Compound & Symmetry & System & Functional & Remark & Result & experimental value \\
\hline
VMn₂Rh₃Ge₃ (vanadium manganese rhodium germanide) & Ima2, No. 46 & - & GGA-PBE & - & maximum site-projected spin moment 3.580 μ_B & - \\
Ni₂SiGe₂ & P6₃/mmc, No. 194 & - & GGA-PBE & - & maximum site-projected spin moment 0.000 μ_B & - \\
AgAuV₂O₄ (silver gold vanadium oxide) & Ama2, No. 40 & - & r²SCAN & - & maximum site-projected spin moment 1.830 μ_B & - \\
VP₂O₇ & P2₁, No. 4 & +2.4% biaxial strain parallel to (100), zero out-of-plane strain & GGA-PBE & - & maximum site-projected spin moment 0.799 μ_B; energy relative to the unstrained structure 4.443 meV atom⁻¹; average in-plane normal stress (+ tensile, − compressive) 2.795 GPa & - \\
GdTiO2S & P4/mmm & - & r2SCAN+rVV10 & - & maximum site-projected spin moment 6.719 μ_B & - \\
Hf₄NiSi (hafnium nickel silicide) & P4/mcc, No. 124 & - & GGA-PBE & - & maximum site-projected spin moment 0.000 μ_B & - \\
intermetallic MnMg & Pm3̄m, No. 221 & - & DFT-LDA & not the ground state & maximum site-projected spin moment 3.014 μ_B & - \\
CeRuPO & P4/nmm, No. 129 & - & GGA-PBEsol & - & maximum site-projected spin moment 0.411 μ_B & - \\
CrCo₃Ge₂O₈ & Imma, No. 74 & - & PBE+U & - & maximum site-projected spin moment 3.310 μ_B & - \\
Eu2MoB2 & Pnma & - & PBE+U & - & maximum site-projected spin moment 6.730 μ_B & - \\
CuBrCl & - & 2D sheet & r²SCAN & - & maximum site-projected spin moment 0.514 μ_B & - \\
RbCu2FeF6 & Fm-3m & - & r²SCAN & - & maximum site-projected spin moment 4.290 μ_B & - \\
Ca₃BiCoO₆ (calcium bismuth cobalt oxide) & R3̄c, No. 167 & - & r²SCAN & - & maximum site-projected spin moment 0.000 μ_B & - \\
antifluorite Li₆CoO₄ & - & - & HSE & - & maximum site-projected spin moment 2.636 μ_B & - \\
MnPS₃ & C2/m, No. 12 & +2.4% (001) biaxial strain & GGA-PBE & - & maximum site-projected spin moment 4.125 μ_B & unstrained MnPS3 (C2/m): ordered moment 4.43 μB (for Mn, by neutron diffraction) \\
Ba₂Mg₂NiF₁₀ (barium magnesium nickel fluoride) & C2/m, No. 12 & - & PBE+U & - & maximum site-projected spin moment 1.840 μ_B & - \\
MnZnS₂ (manganese zinc sulfide) & Cm, No. 8 & +0.5% (001) biaxial strain & GGA-PBEsol & - & maximum site-projected spin moment 4.583 μ_B & - \\
ordered MnS₀.₅Se₀.₅ & C2/m, No. 12 & +1.6% uniaxial deformation along [001], cell otherwise fixed & DFT-LDA & - & maximum site-projected spin moment 3.886 μ_B; directionally averaged hole effective mass (harmonic mean) 0.223 m₀ & - \\
CoSO4 & Cmcm & at 4.5 GPa & PBEsol+U & - & maximum site-projected spin moment 2.742 μ_B & CoSO4 (α, Cmcm) at ambient pressure: ordered moment 3.3 μB (for Co, 4.2 K) \\
MgMnOS & Cm & +3.6% uniaxial strain along [100] & GGA-PBE & - & maximum site-projected spin moment 4.123 μ_B; energy relative to the unstrained structure 4.960 meV atom⁻¹; axial stress under uniaxial loading (tensile positive) 3.148 GPa & - \\
CuNi2O4 & Fd-3m & - & PBE+U & - & maximum site-projected spin moment 1.470 μ_B & - \\
tetragonal EuTiO₃ & - & - & PBE+U & - & maximum site-projected spin moment 6.670 μ_B & - \\
MnCl2 & C2/m & on the lattice of MnBr2 & rev-vdW-DF2 & - & maximum site-projected spin moment 4.439 μ_B & - \\
CrAlBr₆ (chromium aluminum bromide) & - & 2D sheet & HSE & - & maximum site-projected spin moment 3.066 μ_B & - \\